Computed values

crystal, space group, system, functional, remark, result, observed
Bi1 O3 Y1, C2/c, "point defect Pb_Bi, 1 out of 8", optPBE-vdW, -, calculated widest gap near the Fermi level 2.405 eV; calculated gap between filled and empty levels 0.256 eV, "Bi1 O3 Y1 (defective fluorite-type cubic, Fm-3m): smallest direct gap = 3.6 eV (film, spectroscopic ellipsometry and optical transmission)"
K3 Nb1 Se2 Te2, Fmm2, "(110) slab, 16.2-Å-thick slab", PBEsol, -, surface energy 0.19 J/m2, -
Ba6IrPtAu2, R3, -, PET-MAD-S 1.6 (machine-learned potential), -, shear modulus (Hill average) 10.07 GPa; Young's modulus (Hill average) 26.96 GPa; elastic constant C11 38.12 GPa; elastic constant C12 21.58 GPa; elastic constant C13 23.37 GPa; elastic constant C33 38.80 GPa, -
Ba3 Bi4 In2, -, "(010)-oriented film, ≈7-Å-thick layer with the outermost In substituted by Ga, indices in the ordered crystal's lattice basis", PBEsol, -, ionization energy 3.44 eV, -
Al1 Ga3 Mn3 O12 Y1, R-3, -, r2SCAN+rVV10, not the ground state, hole mass (harmonic mean over directions) 3.608 m_e; largest spin moment on one atom 3.457 μB; energy of mixing from YMn3Al4O12 and YMn3Ga4O12 in the Im-3 structure 2.667 meV/atom, -
PdIn2, I4/mcm, "(100) surface, 9.8 Å film", r2SCAN+D3(BJ), -, density of states within about 0.2 eV of the Fermi level 0.363 states/eV per atom, -
N6 Sc8 Zr1, R-3, -, OFR2, -, density of states within about 0.4 eV of the Fermi level 0.365 states/eV per atom, -
Al1 Ga1 Se3, R3c, "(11-20) slab, 12.9-Å-thick slab", PBEsol, "doubtful: the cells may differ in a second way, such as a distortion that only some of them made, so their differences needn't come from the stated change", electron affinity 5.04 eV, -
Ag1 Br3, R-3m, "(11-20) slab, 12.5-Å-thick slab", r2SCAN, -, ionization energy 6.33 eV, -
Ag1 Nb6 Pt1, Pm-3, "point defect Au_Pt, 1 out of 4", HISS, -, density of states within about 0.4 eV of the Fermi level 0.843 states/eV per atom, -
Mo1 Se3 Te1 W1, P-6m2, "neutral point defect Te_W, calculated in a cell of 48 atoms", vdW-DF2, "doubtful: the moment doesn't fit the electron count, so bands are partly filled on this k-mesh", net spin moment of the cell 0.679 μB; largest spin moment on one atom 0.225 μB, -
H2 S2 Se1 Th2, R-3m, "two-dimensional (2D) nanosheet, 2L", HSEsol, -, ionization energy 7.82 eV, -